Within HSE06, Cu3BiSe4 (I-42m) is found to have a calculated band gap of 0.00 eV. alpha-cristobalite GeO2 (P41212) (-1.6% uniaxial strain along [110]) was studied in G0W0+BSE, where its binding energy of the first direct exciton equals 0.829 eV and its 589 nm refractive index with excitonic contributions included equals 1.732. Experiment gives unstrained GeO2 (quartz, P3121) a refractive index of 1.735. Within PET-MAD-S 1.6 (machine-learned potential), β-MoB (No. 63) (+1% (100) biaxial strain) is found to have a V/N of 10.4 Å3/atom. Measurements on unstrained MoB (I41/amd) find a volume of 10.23 Å³/atom (diffraction). Within r2SCAN, TaPd6Zn (No. 123) is found to have a unit cell dimension a of 3.921 Å, a unit cell dimension c of 7.742 Å, a mass density of 12.35 g cm⁻³, a mean distance to the closest neighbouring atom of 2.746 Å, a shortest Zn–X distance (X in the first shell) of 2.772 Å and a maximum first-shell Zn–neighbour separation r_max of 2.772 Å. CdAl2O4 (No. 11) (+1% (001) biaxial strain) was studied in SCAN, where its calculated band gap equals 3.14 eV. Al2BiO5 (No. 15) was studied in r2SCAN, where its mass density equals 6.473 g cm⁻³, its mean distance to the closest neighbouring atom equals 1.926 Å, its unit cell dimension a equals 9.607 Å, its b lattice parameter equals 5.390 Å, its unit cell dimension c equals 7.257 Å and its lattice angle β of the conventional cell equals 110.5 deg. Within mBEEF, Fe6Co2PtNi (No. 99) is found to have a magnetic moment per atom of 2.18 μB per atom. NiAg2CuSn2 (No. 71) was studied in MS-PBEl, where its density of states N(E) averaged over approximately EF ± 0.2 eV equals 0.439 states/eV per atom. Within HSE06, MgGa2O4 (No. 62) (under +1.12% shear between [100] and [010]) is found to have a calculated band gap of 4.83 eV. Within PBEsol, quaternary Heusler CrFeCoGe (F-43m) (+0.8% biaxial strain in the (001) plane) is found to have a mass density of 8.854 g cm⁻³, a mean distance to the closest neighbouring atom of 2.443 Å, a shortest Co–X distance (X in the first shell) of 2.443 Å, a maximum first-shell Co–neighbour separation r_max of 2.443 Å and a strain perpendicular to the (001) plane of -1.312 %. Cr3Nb7 (No. 12) was studied in r2SCAN, where its V/N equals 16.0 Å3/atom. Within HSE06, ordered NaBa0.5Sr0.5BO3 (No. 8) (under biaxial strain of +2% in the (100) plane, other dimensions fixed) (remark: doubtful) is found to have a directionally averaged hole effective mass (harmonic mean) of 2.371 m₀. Mg3Al2P4 (No. 15) was studied in PBEsol, where its bulk modulus B equals 60 GPa. KMnVF6 (No. 149) (-2% (0001) biaxial strain) was studied in HSE06, where its calculated band gap equals 3.57 eV. Within MACE-MPA-0 (machine-learned potential), Cu8FeCo (No. 65) is found to have a Hill-averaged shear modulus GH of 49.57 GPa, a Hill Young's modulus EH of 133.0 GPa, a Poisson's ratio (Hill) of 0.342, a longitudinal sound speed in the polycrystalline material of 4.878 km s⁻¹, a transverse wave speed cT in a polycrystalline solid of 2.391 km s⁻¹ and a ΘD (elastic) of 349.9 K. YMn2C2 (I4/mmm) (spins alternating (100) planes) was studied in LDA, where its density of states N(E) averaged over approximately EF ± 0.4 eV equals 0.859 states/eV per atom and its largest single-site spin moment (m_max) equals 0.000 μ_B. Within AM05, Rb2GeBr2I2 (No. 139) is found to have a directionally averaged hole effective mass (harmonic mean) of 0.172 m₀. Sc2YSe (R3m) was studied in PET-MAD-S 1.6 (machine-learned potential), where its heat of formation equals -0.86 eV/atom. ordered Mg0.5Zn0.5Se (No. 156) (uniaxially strained by +1.5% along [0001]) was studied in PET-MAD-S 1.6+D3(BJ) (machine-learned potential), where its total energy per atom referenced to zero strain equals 1.535 meV per atom and its uniaxial normal stress (compression negative) equals 1.312 GPa. ordered Mg0.25Cd0.25Hg0.5Se (No. 99) (fixed MgCdHg2S4 cell) was studied in HSE06, where its calculated band gap equals 0.00 eV. VFeIrNi (Pmmm) (+0.5% biaxial strain in the (001) plane) was studied in r2SCAN (remark: doubtful), where its calculated band gap equals 0.00 eV. Ga3Al3As2Sb4 (No. 156) was studied in PET-OMat-S+D3(BJ) (machine-learned potential), where its Hill-averaged shear modulus GH equals 29.50 GPa, its Hill Young's modulus EH equals 75.15 GPa, its second-order elastic constant C11 equals 96.90 GPa, its second-order elastic constant C12 equals 39.32 GPa, its second-order elastic constant C13 equals 26.28 GPa and its second-order elastic constant C33 equals 121.1 GPa. Within PET-OMat-S (machine-learned potential), FePt4Zn (No. 123) is found to have a lowest ω_opt(Γ) (< 0 if imaginary) of 53.96 cm⁻¹. Within AM05, BiSF (No. 129) is found to have a Hill-averaged shear modulus GH of 37.41 GPa, a Hill Young's modulus EH of 100.1 GPa, a second-order elastic constant C11 of 154.9 GPa, a second-order elastic constant C12 of 74.27 GPa and a second-order elastic constant C13 of 75.80 GPa.